First-principles data

Calculations on PbSn (space group R-3m, no. 166) (+3% biaxial strain in the (10-10) plane, other dimensions held) with MACE-MPA-0 (machine-learned potential) (remark: without LO-TO splitting) yield a highest zone-center phonon of 59 cm-1.
With DFT (PBEsol), we obtain for RuSe2 (space group Pnnm) (-0.8% uniaxial strain along [010]) a lowest optical phonon at the zone centre (negative if imaginary) of 125.6 cm⁻¹.
With DFT (PBE), we obtain for NbV2W3 (space group Cmmm, no. 65) (remark: doubtful: the k-mesh, or the interpolation on it, may be too coarse) a density of states within about 0.2 eV of the Fermi level of 0.763 states/eV per atom.
With DFT (r2SCAN), we obtain for hexagonal WSi2 (space group P6222, no. 180) a volume of 13 Å³/atom. In experiments on WSi2 (I4/mmm), the volume is 13.48 Å³/atom (diffraction).